Task: estimate the PBEsol result for tungsten incorporated on the scandium sublattice in ScTe in P6_3/mmc, hexagonal (6.25% W substitution).
Answer: near-Fermi-level density of states (DOS, window half-width ≈ 0.4 eV) 0.685 states/eV per atom

Task: estimate the r2SCAN+SOC result for the neutral scandium self-interstitial in Sc2Sn3Bi in I4_1/amd, tetragonal (cell size N_atoms = 24).
Answer: near-Fermi-level density of states (DOS, window half-width ≈ 0.4 eV) 0.477 states/eV per atom

Task: estimate the r2SCAN+SOC result for a neutral magnesium antisite on the gallium site in MgZrGa2 in P4/mmm, tetragonal (32 atoms per supercell, pure elements as reference).
Answer: formation enthalpy 0.71 eV

Task: estimate the PBEsol result for Sr2ZnGeN (0 1 0) in P2_1/m, monoclinic (t_film = 7.5 Å).
Answer: electron work function 2.96 eV

Q: What does PBEsol give for Mn5Co2 (0 0 1) in C2/c, monoclinic (t_film = 12.4 Å) (remark: doubtful)?
A: The net magnetization is 0.05 μ_B/atom.

Q: What does PBEsol give for Ba2Zr2O5 in P4/mmm, tetragonal?
A: The computed largest spacing between adjacent energy levels near the Fermi level is 1.905 eV and the computed highest occupied to lowest unoccupied eigenvalue gap is 0.000 eV.

Q: What does r2SCAN give for a neutral vacant lithium site in Li2FeBr4 in Cmmm, orthorhombic (cell size N_atoms = 28)?
A: The net spin magnetic moment per cell is 17 μ_B and the largest atomic spin magnetic moment is 3.738 μ_B.

Q: What does PBEsol give for Ga3NPSb (0 1 0) in Cm, monoclinic (t_film = 3.7 Å)?
A: The electron affinity χ is 3.73 eV.

Q: What does LDA give for Ba3Cu6Si2Ge in C2/m, monoclinic?
A: The computed energy gap is 0.00 eV.

Task: estimate the TM result for the (101) surface of CuAl6 in I4/mmm (8.4 Å film) (remark: doubtful: it includes the strain energy of another functional's geometry).
Answer: γ_surf 1.48 J/m2

Q: What does r2SCAN+D3(BJ) give for iodine incorporated on the tellurium sublattice in TiSTe in P2/m, monoclinic (substituted fraction x = 1/8)?
A: The substitution energy is -0.52 eV.

Q: What does rVV10 give for a neutral S vacancy (site 8 of 9) in Hf3Zr2S9Se in P3m1 (45-atom cell)?
A: The computed highest occupied to lowest unoccupied eigenvalue gap is 0.000 eV.

Q: What does PET-MAD-S 1.6 (machine-learned potential) give for the (11-20) surface of CsRbCd2P2 in P-3m1 (6.6 Å film)?
A: The γ_surf is 0.48 J/m2.

Q: What does HSE06 give for Mg3BN3 (1 1 0) in P4/mmm, tetragonal (t_film = 8.7 Å)?
A: The γ_surf is 0.75 J/m2.

Task: estimate the SG4 result for a (100) surface slab of SrPd4Si4 (≈8-Å-thick layer, indices in the ordered crystal's lattice basis).
Answer: computed energy gap 0.00 eV

Q: What does LDA give for a neutral Y vacancy in YZn6Ga2 in P4/mmm (36-atom cell) (remark: doubtful)?
A: The near-Fermi-level density of states (DOS, window half-width ≈ 0.4 eV) is 0.269 states/eV per atom.

Task: estimate the r2SCAN result for La2Sb in I4/mmm.
Answer: average volume per atom 33.0 Å^3/atom
In experiments on it, the volume is 32.32 Å³/atom (diffraction).

Task: estimate the r2SCAN+SOC result for Ca2Pt4Zn3Sn in P-4m2.
Answer: near-Fermi-level density of states (DOS, window half-width ≈ 0.4 eV) 0.343 states/eV per atom

Task: estimate the r2SCAN result for PtAu3 in Pmmm, orthorhombic.
Answer: average volume per atom 16.9 Å^3/atom

Q: What does LDA give for arsenic incorporated on the selenium sublattice (next to 2 Cd and 2 Zn) in Cd2ZnSe3 in Imm2, orthorhombic (substituted fraction x = 1/15) (remark: doubtful: it includes the strain energy of another functional's geometry)?
A: The substitution energy is 2.02 eV.

Task: estimate the r2SCAN result for InGaAl2P2Sb2 in Cm, monoclinic.
Answer: average volume per atom 25.8 Å^3/atom

Q: What does HSE06 give for Al6P5Sb in C2, monoclinic (remark: doubtful)?
A: The hole effective mass m_h* harmonically averaged over directions is 0.338 mₑ.

Q: What does r2SCAN+D3(BJ) give for HfNAt in Pmmn?
A: The average electron effective mass is 0.41 mₑ.

Q: What does OFR2 give for PdAuIn2 in P-3m1, trigonal (remark: doubtful: it includes the strain energy of another functional's geometry)?
A: The E_form is -0.39 eV/atom.

Task: estimate the PBEsol result for Ta5Sn (0 1 0) in Cmmm, orthorhombic (t_film = 20.5 Å).
Answer: near-Fermi-level density of states (DOS, window half-width ≈ 0.2 eV) 0.878 states/eV per atom

Task: estimate the LDA result for a neutral Sb interstitial in Ga6P3As2Sb in Pmm2 (24-atom cell, from the pure elements) (remark: doubtful: it includes the strain energy of another functional's geometry).
Answer: formation enthalpy 3.22 eV

Q: What does r2SCAN+D3(BJ) give for the neutral tin self-interstitial in ZrSn3SSe7 in P1, triclinic (cell size N_atoms = 24)?
A: The largest displacement of a host atom is 0.463 Å.

Task: estimate the HSE06 result for CsSrBr3 (10-11) in R-3, rhombohedral (t_film = 13.4 Å).
Answer: ⟨d_NN⟩ 3.113 Å, slab thickness between the outermost nuclei 13.05 Å and shortest interatomic distance 2.895 Å

Q: What does BLYP give for TiWB2 (0 1 0) in Pmc2_1, orthorhombic (t_film = 13.4 Å) (remark: doubtful: it includes the strain energy of another functional's geometry)?
A: The γ_surf is 3.03 J/m2.

Q: What does MACE-MPA-0 (machine-learned potential) give for cobalt incorporated on the mercury sublattice in stannite-type Cu2HgSnTe4 (substituted fraction x = 1/4)?
A: The substitution energy is 0.74 eV.

Q: What does WC give for HfGeO4 (1 0 0) in P-42_1m, tetragonal (t_film = 6.9 Å)?
A: The electron affinity χ is 4.30 eV.

Task: estimate the PBEsol result for a neutral nitrogen interstitial in MgAg6Al in P-6m2, hexagonal (cell size N_atoms = 24).
Answer: near-Fermi-level density of states (DOS, window half-width ≈ 0.4 eV) 0.273 states/eV per atom